LAK gives C7H8N4Te (P21) (remark: doubtful) a mean electron mass of 5.34 electron masses.

r2SCAN+D3(BJ) predicts that C2 N2 Se1 (Cmce, no. 64) has an energy of formation of 0.67 eV per atom.

PBEsol predicts that Ge1 N1 V3 (Cmcm, no. 63) has a density of states within about 0.2 eV of the Fermi level of 0.765 states/eV per atom.

PBEsol gives Ge2 Pt3 Si1 Ti3 (Imm2, no. 44) ((001) in-plane biaxial strain of +0.8%) (remark: doubtful) a mean electron mass of 0.53 electron masses.

rev-vdW-DF2 gives Br1 I2 (C2, no. 5) a volume of 39.1 Å³ per atom.

SG4 predicts that ordered HgBe2Se1.5Te1.5 (P3m1, no. 156) has an elastic constant C44 of 22.69 GPa, a Poisson's ratio (Hill average) of 0.307, a longitudinal speed of sound in a polycrystal of 3.784 km/s, a transverse speed of sound in a polycrystal of 1.998 km/s and an elastic Debye temperature of 233.8 K.

mBEEF predicts that Y2Sn3Si2 (C2/m) has a density of states within about 0.2 eV of the Fermi level of 0.429 states/eV per atom.

TPSS gives Ba4 Bi1 I5 (Immm, no. 71) a computed smallest direct gap of 1.360 eV.

PBEsol predicts that Ge1 Hg2 S4 (I-42m, no. 121) has a volume of 24.7 Å³ per atom.

r2SCAN gives Co1 In3 Ir2 (P-3m1, no. 164) (remark: doubtful) a bulk modulus of 165 GPa.

rev-vdW-DF2 gives Nb1 Se2 (P63mc, no. 186) an energy of formation of -0.88 eV per atom.

PBE+U predicts that K2 Ni2 O3 (P43212, no. 96) has a lattice constant a of 6.228 Å and a lattice constant c of 10.96 Å.

HSE06 gives Pb2 S1 Sn1 Te2 (I4/mmm, no. 139) (at p = 1.5 GPa) a change in volume of -3.093 %.

PBEsol+SOC predicts that LuMn2Ge2 (I4/mmm) has a density of states within about 0.2 eV of the Fermi level of 0.690 states/eV per atom, a largest spin moment on one atom of 2.374 μB and a largest orbital moment on one atom, in size of 0.014 μB. As measured, it has an ordered moment of 2.32 μB (polycrystal, for Mn, 2 K, neutron powder diffraction).

OFR2 predicts that Al3B4N4P3 (Imm2) (remark: doubtful: it includes the strain energy of another functional's geometry) has an energy of formation of -0.42 eV per atom.

PBEsol gives Ag1 Co1 Cu3 (R3m, no. 160) a density of states within about 0.2 eV of the Fermi level of 0.575 states/eV per atom, a spin polarisation near the Fermi level of -47.39 % and a largest spin moment on one atom of 1.590 μB.

WC predicts that Mg3In2Si3 (Immm) (remark: doubtful: it includes the strain energy of another functional's geometry) has an energy of formation of 0.04 eV per atom.

SevenNet-0 (machine-learned potential) gives PbMg2SeTe2 (P3m1) a volume of 35.2 Å³ per atom.

PBEsol+SOC gives Ca1 O4 Y2 (Fd-3m, no. 227) (lattice fixed to that of CaLa2O4) a computed band gap of 3.43 eV.

SCAN gives K2PdH3Cl (Amm2) a computed smallest direct gap of 2.640 eV.

r2SCAN gives Al4 B3 Ga1 Sb8 (Cm, no. 8) an energy of formation of 0.13 eV per atom.

PET-OMat-S (machine-learned potential) predicts that As2 Cr1 (P63/mmc, no. 194) has an energy of formation of -0.01 eV per atom.

PBEsol predicts that Co2 V1 (Immm, no. 71) (lattice fixed to that of VPt2) (remark: doubtful) has a Poisson's ratio (Hill average) of 0.167, a longitudinal speed of sound in a polycrystal of 3.828 km/s, a transverse speed of sound in a polycrystal of 2.421 km/s and an elastic Debye temperature of 327.7 K.

SevenNet-0 (machine-learned potential) predicts that Ag5Mn2Sb (I4mm) (remark: doubtful: it relaxed to a cell whose proportions differ from the given one's by over 8%) has a bulk modulus of 74 GPa.